Simulation summary

r2SCAN+D3(BJ) gives the (100) surface of Sr2GaSbO6 in I4/m (8.3 Å film) a calculated smallest direct gap of 1.728 eV. HSE06@PBE gives the (100) surface of stishovite (SiO2) in P42/mnm (8.5 Å film) a calculated smallest direct gap of 6.514 eV. Measurements on bulk SiO2 (P42/mnm) find an optical gap of 8.75 eV (single crystal, 290 K, optical absorption threshold). HSE06 predicts that Al<sub>2</sub>NP(11-20) in No. 160 (6.9 Å film) has a calculated smallest direct gap of 2.233 eV. HSE06@PBE predicts that a two-dimensional structure of ε-InSe in No. 187 (2 layers) has a calculated smallest direct gap of 1.691 eV. In the lab, InSe (P-6m2) shows an optical gap of 1.9 eV (film, 2 layers, 300 K, photoluminescence). HSE06@PBE predicts that ZnSiN<sub>2</sub>(11-20) in No. 156 (13.8 Å film) has a calculated smallest direct gap of 2.303 eV. PBE predicts that Al<sub>5</sub>P<sub>4</sub>As(100) in No. 82 (13.2 Å film) has a calculated smallest direct gap of 0.973 eV. PBE predicts that diamond-cubic Ge(110) in No. 227 (10.1 Å film, hydrogen-capped) has a calculated smallest direct gap of 0.693 eV. r2SCAN gives cubic Mg<sub>2</sub>Sn(110) (9.5 Å film) a calculated smallest direct gap of 0.581 eV. Experimentally, bulk Mg2Sn (Fm-3m) has a smallest direct gap of 1.2 eV. PBEsol predicts that the (11-20) surface of Pb3S2Se in P-3m1 (4.2 Å film) has a calculated smallest direct gap of 1.845 eV. HSE06@PBE predicts that SnSi<sub>2</sub>(100) in No. 119 (6.2 Å film, hydrogen-capped) has a calculated smallest direct gap of 1.627 eV. vdW-DF predicts that rutile TiO<sub>2</sub> has a calculated smallest direct gap of 1.811 eV. Experiment gives it a smallest direct gap of 3.2 eV (rutile). HSE06 predicts that Al<sub>2</sub>CTe(11-20) in No. 160 (3.6 Å film) has a calculated smallest direct gap of 2.375 eV.